First-principles data

formula	space group	case	functional	result	observed
trigonal Al₂SSe₃Tl₂	P3m1	-2% equibiaxial strain in (0001)	r²SCAN	lowest optical phonon at the zone centre (negative if imaginary) 30.84 cm⁻¹	-
tetragonal Al₂As₂BP	I-4m2	-	PBEsol	lowest optical phonon at the zone centre (negative if imaginary) 102.7 cm⁻¹	-
BaPt4Cd	F-43m	+2% biaxial strain in the (001) plane, other dimensions held	r²SCAN	lowest optical phonon at the zone centre (negative if imaginary) 46.82 cm⁻¹	-
ScAuAg	I4mm	-	PET-OMat-S (machine-learned potential)	lowest optical phonon at the zone centre (negative if imaginary) 103.4 cm⁻¹	-
tetragonal Al₆CaPd	P4/mmm	-	PBEsol	lowest optical phonon at the zone centre (negative if imaginary) 101.2 cm⁻¹; resistivity from phonons at 300 K (in the basal plane) 10.98 μΩ cm; resistivity from phonons at 300 K (along c) 15.21 μΩ cm; electron-phonon coupling constant λ 0.306; electrons' mean free path at 300 K 13.49 nm	-
perovskite lanthanum scandate	-	+1.6% equibiaxial strain in (001)	r²SCAN	lowest optical phonon at the zone centre (negative if imaginary) 90.36 cm⁻¹; mean electronic relative permittivity 4.613; long-wavelength refractive index (mean over directions) 2.148	LaScO3 (Pnma): refractive index 2.15 (film, ellipsometry at 400 nm)
rhombohedral Ga₃Mg₂Ru	R-3m	-1% equibiaxial strain in (0001)	PBEsol	lowest optical phonon at the zone centre (negative if imaginary) 51.74 cm⁻¹	-
orthorhombic Cd₃HgO₄	Pmmm	uniaxial strain ε = -1.5% along [010]	PBEsol	lowest optical phonon at the zone centre (negative if imaginary) 71.27 cm⁻¹	-
orthorhombic GeO₄Ti	Cmmm	pressure: 10 GPa	PBEsol	lowest optical phonon at the zone centre (negative if imaginary) 110.4 cm⁻¹; mean lattice thermal conductivity at 300 K 26.22 W/(m K); mean lattice thermal conductivity at 300 K with a single isotope of each element 26.82 W/(m K)	-
orthorhombic Ir₃Mo₂PtW₂	Cmm2	-	PBEsol	lowest optical phonon at the zone centre (negative if imaginary) 103.5 cm⁻¹; electron-phonon coupling constant λ 0.313; electrons' mean free path at 300 K 10.04 nm	-
orthorhombic Bi₄La₃Y	Cmmm	-	PBEsol	lowest optical phonon at the zone centre (negative if imaginary) 46.55 cm⁻¹	-
tetragonal In₂PbSn	I-4m2	uniaxially strained by +2% along [010], zero transverse strain	PBEsol	lowest optical phonon at the zone centre (negative if imaginary) 56.63 cm⁻¹	-
cubic Cu₂InSc	Fm-3m	at the lattice parameters of GdCu₂In	r²SCAN	lowest optical phonon at the zone centre (negative if imaginary) 78.19 cm⁻¹	-
tetragonal CsKMg₄P₄Rb₂	I4mm	-	PET-OMat-S (machine-learned potential)	lowest optical phonon at the zone centre (negative if imaginary) 61.83 cm⁻¹	-
tetragonal ScSiZr₂	I-4m2	-	PET-OMAD-S (machine-learned potential)	lowest optical phonon at the zone centre (negative if imaginary) 128.4 cm⁻¹	-
brannerite-type MnV2O6	C2/m	-	r²SCAN	lowest optical phonon at the zone centre (negative if imaginary) 124.2 cm⁻¹	-